Rb₁₂IClBr₁₀ (No. 12) (at 4.5 GPa) was studied in HSE06@PBE, where its calculated band gap equals 5.41 eV.
CuAu-I ordered InGaAs2 (P-4m2) was studied in PBE0, where its calculated band gap equals 1.01 eV. Experimentally, Ga0.5In0.5As (alloy) has a band gap of 0.8 eV (polycrystal, 100 K, direct, n = 5e16 to 2.5e18 cm-3, photoconductivity).
spinel CdIn2O4 (Fd-3m) (+1.5% biaxial strain in the (001) plane, other dimensions held) was studied in PBE+D3(BJ), where its calculated band gap equals 0.95 eV.
Within r²SCAN, HfNbTi2O8 (Pmmm) is found to have a calculated band gap of 0.00 eV.
wurtzite AlN (P63mc) was studied in HSE06@PBE, where its calculated band gap equals 5.53 eV. As measured, it has a band gap of 6.2 eV (wurtzite, 298 K).
willemite-II silicon nitride (No. 220) (at 3 GPa) was studied in GFN1-xTB (tight binding), where its calculated band gap equals 4.64 eV. When Si3N4 (amorphous) at ambient pressure is measured, the band gap is 5.0 eV (stoichiometric).
Within GGA-PBEsol, Au2CuSn3 (P63/mcm) (+3% biaxial strain in the (0001) plane) is found to have a calculated band gap of 0.00 eV.
Within HSE06@PBE, HfSnSi₂O₈ (No. 143) is found to have a calculated band gap of 5.16 eV.
Pb2SbF (P4/mmm) was studied in HSE06, where its calculated band gap equals 0.00 eV.
Within r²SCAN, ZrVN₂ (No. 25) is found to have a calculated band gap of 0.00 eV.
InGaPAs (No. 160) (under biaxial strain of +3.6% in the (0001) plane, other dimensions fixed) was studied in LDA, where its calculated band gap equals 0.00 eV.
Cu4CdZnSn2S8 (P-42m) (+1% biaxial strain in the (001) plane) was studied in HSE06, where its calculated band gap equals 1.06 eV.
Within GLLB-SC, Ge₄S₂SeTe (No. 6) (under biaxial strain of +3% in the (001) plane, other dimensions fixed) is found to have a calculated band gap of 1.33 eV.
Within GGA-PBE, greenockite (cadmium sulfide) is found to have a calculated band gap of 1.10 eV. Measurements on it find a band gap of 2.42 eV (wurtzite, at Γ).
Within GGA-PBEsol, In₂NAs (No. 156) ((0001)-plane biaxial strain: +0.5%) is found to have a calculated band gap of 0.00 eV.
MoNbSe₄ (No. 187) ((0001)-plane biaxial strain: +1.6%) was studied in PBEsol+SOC, where its calculated band gap equals 0.00 eV.
ZrTiO₄ (zirconium titanate) (No. 119) was studied in GW (G₀W₀@PBE), where its calculated band gap equals 3.75 eV. As measured, ZrTiO4 (alloy, Pbcn) has a band gap of 3.65 eV (diffuse reflectance at room temperature).
W₂SeTe₃ (No. 156) was studied in rVV10, where its calculated band gap equals 0.43 eV.
Within HSE06@PBE, GeZrO₃ (No. 38) is found to have a calculated band gap of 3.48 eV.
LuGe₂ (No. 65) was studied in rev-vdW-DF2 (remark: doubtful: the cell isn't fully relaxed), where its calculated band gap equals 0.00 eV. In experiments on LuGe2 (ZrSi2 type, Cmcm), the band gap is 0 eV (a metal, no gap).
CoCuGe₂ (No. 31) ((100)-plane biaxial strain: +0.5%) was studied in GGA-PBE, where its calculated band gap equals 0.00 eV.
CaCd₂Sb₂ (No. 164) was studied in GW (G₀W₀@PBE) (remark: doubtful: the step to a band edge, which was taken from another method's bands, may not hold here), where its calculated band gap equals 0.50 eV.
Within B3LYP, CdPbTe₂ (No. 156) (with the lattice vectors of CdHgTe₂) is found to have a calculated band gap of 0.74 eV.
Within HSE06, SrY2Ta2O9 (I4/mmm) (at 4 GPa) is found to have a calculated band gap of 3.56 eV.
LiAlHf₂O₆ (No. 25) was studied in PBE0@PBE, where its calculated band gap equals 4.61 eV.
Within GW (G₀W₀@PBE), LaYO₃ (lanthanum yttrium oxide) (No. 156) is found to have a calculated band gap of 5.87 eV.
YScGa₂N₄ (No. 8) was studied in r²SCAN, where its calculated band gap equals 1.71 eV.
Al₄C₂Sn (No. 160) (at 8 GPa) was studied in LDA, where its calculated band gap equals 0.00 eV.
Hf₂Ru₂AsP (No. 174) was studied in LDA, where its calculated band gap equals 0.00 eV.
Ge₃SiO₈ (No. 10) was studied in LDA, where its calculated band gap equals 2.13 eV.
Within GGA-PBEsol, TaNbO5 (Pm) (-0.8% biaxial strain in the (001) plane) is found to have a calculated band gap of 2.06 eV.
Within HSE06@PBE, HfSSe (No. 156) is found to have a calculated band gap of 1.34 eV.